Simulation summary

[PBE+D3(BJ)] NbAs2 (I4/mmm): cell volume per atom = 16.2 Å³ per atom [experiment: NbAs2 (C2/m): volume = 18.01 Å³/atom (295 K, diffraction)]
[PBE0] tetragonal spinel LiZnNbO4: calculated energy gap = 6.42 eV